First-principles data

- Nb1 S6 Sn1 V1 (space group No. 146): optB88-vdW net magnetization 0.1 μB/atom
- CoPt3 (space group C2/m), spins up-up-down: MS0 net magnetization 0.2 μB/atom [experiment: Co0.25Pt0.75 (Pm-3m): saturation moment per atom 0.61 μB]
- B1 Pd3 Sm1 (space group No. 221): PBEsol+SOC net magnetization 1.1 μB/atom
- Fe3 Hf4 Ir1 (space group No. 123): LDA net magnetization 0.1 μB/atom
- Cr2 F12 K3 Na1 (space group No. 115): PBE+U net magnetization 0.2 μB/atom
- fct CoPt: PBEsol net magnetization 1.1 μB/atom [experiment: net moment 1.2 μB/atom]
- Cr1 Cs2 F6 Rb1 (space group No. 225): PBEsol+SOC net magnetization 0.3 μB/atom
- Ba1 Co1 La2 O12 Sr1 Te2 (space group No. 146): r²SCAN50 net magnetization 0.2 μB/atom